Calculated properties

monoclinic lead hafnium titanium oxide Pb$_{2}$HfTiO$_{6}$ (Cm), neutral Pb self-interstitial, 30-atom cell, from the pure elements | WC (remark: doubtful: it includes the strain energy of another functional's geometry) | formation enthalpy: 6.12 eV
rhombohedral gold chromium telluride AuCrTe$_{2}$(11$\bar{2}$0) surface (R$\bar{3}$m), 7.9 Å film | hybrid DFT (HSE06) | net magnetization: 0.75 Bohr magnetons per atom
In3Ga3SeTe5 (Cm), Al substituting for Ga (site 2 of 3), 1 in 9 | HSE06+D3(BJ) | calculated widest DOS gap near the Fermi level E$_{F}$: 1.302 eV | calculated HOMO-LUMO energy gap ΔE$_{HL}$: 1.302 eV
cubic niobium oxide NbO (Pm$\bar{3}$m), Cu substituting for Nb, 1 in 12 | DFT-LDA (remark: doubtful: it includes the strain energy of another functional's geometry) | substitutional energy: 2.79 eV
tetragonal intermetallic Rh$_{2}$CoAl$_{4}$ (P4/mmm), Ag substituting for Rh (site 1 of 2), 1 in 8 | hybrid DFT (HSE06) | substitutional energy: 3.30 eV
MoRbPO5Cl (No. 129), (1 0 0) surface plane, 12.9 Å slab | hybrid DFT (HSE06) | net magnetization: 0.11 Bohr magnetons per atom
trigonal magnesium zinc sulfide MgZnS$_{2}$(11$\bar{2}$0) surface (P3m1), 9.7 Å film | hybrid DFT (HSE06) | ⟨d$_{NN}$⟩: 2.334 Å | height difference between the highest and lowest nuclei in the film: 8.190 Å | shortest interatomic contact: 2.250 Å
CuAgB2S4 (I-4) | MACE-MPA-0 (machine-learned potential) | volume per atom: 15.3 Å^3/atom
CaAuCuGe2 (I-4m2), (100) surface, 10.6 Å film | DFT-LDA | density of states N(E) averaged over approximately E$_{F}$ ± 0.2 eV: 0.453 states/eV per atom
Y6RuGa2 (P31m), neutral Ru-on-Ga antisite, 27-atom cell | DFT (PBEsol) (remark: doubtful: the average over energy may be far from the value at the Fermi level itself, and can even change the other way) | density of states N(E) averaged over approximately E$_{F}$ ± 0.4 eV: 1.041 states/eV per atom
LaAg3Sb2 (P-3m1), (10-10) surface, 4.0 Å film | HISS (remark: doubtful) | work function: 3.95 eV
ZrCo2Ni4, (101) film, about 11 Å thick (on the ordered crystal's own axes), with Au for the outermost Ni | hybrid DFT (HSE06) (remark: doubtful) | work function: 4.76 eV
monoclinic intermetallic Cu$_{4}$Zn$_{3}$ (C2/m) | DFT (r2SCAN) | a-axis length: 4.414 Å | lattice parameter b: 18.44 Å | unit-cell parameter c: 2.636 Å | density: 8.685 g/cm^3 | ⟨d$_{NN}$⟩: 2.558 Å | average distance from Zn to its 12 nearest neighbors: 2.596 Å
rhombohedral silver nickel telluride AgNiTe$_{2}$ (R$\bar{3}$m), neutral Ni self-interstitial, 28-atom cell, from the pure elements | DFT (PBEsol) | formation enthalpy: -0.18 eV
monoclinic In$_{8}$N$_{3}$P$_{2}$As$_{3}$ (Pm), Se substituting for P (site 2 of 2), 1 in 4 | MS0 (remark: doubtful: it includes the strain energy of another functional's geometry) | substitutional energy: -0.91 eV
cubic intermetallic Ti$_{2}$Ni (Fd$\bar{3}$m), Ag substituting for Ni, 1 in 8 | r²SCAN+rVV10 | density of states N(E) averaged over approximately E$_{F}$ ± 0.4 eV: 1.197 states/eV per atom
monoclinic tin selenide SnSe (P2$_{1}$/m), nanosheet, 4 layers | DFT (PBEsol) (remark: doubtful: the cells may differ in a second way, such as a distortion that only some of them made, so their differences needn't come from the stated change) | valence band maximum below the vacuum level: 4.27 eV [lab value: SnSe (orthorhombic (GeS-type, Pnma)): ionisation energy = 4.92 eV ((100) face, XPS secondary cut-off)]
orthorhombic barium silver silicide BaAgSi(100) surface (Immm), 4.5 Å film | BLYP (remark: doubtful) | density of states N(E) averaged over approximately E$_{F}$ ± 0.2 eV: 0.563 states/eV per atom
triclinic indium gallium aluminum antimonide In$_{2}$Ga$_{3}$Al$_{3}$Sb$_{8}$ (P1), neutral interstitial O atom, 32-atom cell, from the pure elements | hybrid DFT (HSE06) (remark: doubtful: it includes the strain energy of another functional's geometry) | formation enthalpy: -2.09 eV
monoclinic In$_{3}$GaAl$_{4}$Sb$_{7}$As (Pm) | DFT-LDA (remark: doubtful: it includes the strain energy of another functional's geometry) | heat of formation: -0.13 eV/atom
ZrTeS$_{4}$, neutral Te-on-Zr antisite in a sheet, 36-atom cell | TM | E$_{vac}$ − E$_{CBM}$: 4.74 eV
Zr3Mo3N4 (R32), Ta substituting for Zr, 1 in 12 | OFR2 | density of states N(E) averaged over approximately E$_{F}$ ± 0.4 eV: 0.524 states/eV per atom
orthorhombic Zr$_{8}$SeS$_{3}$ (Imm2) | DFT (r2SCAN) | average distance from Se to its 6 nearest neighbors: 2.730 Å
trigonal intermetallic ZrNi$_{8}$Zn$_{3}$ (P3m1), neutral Ni vacancy defect (site 1 of 4), 36-atom cell | HSE12s | density of states N(E) averaged over approximately E$_{F}$ ± 0.4 eV: 0.520 states/eV per atom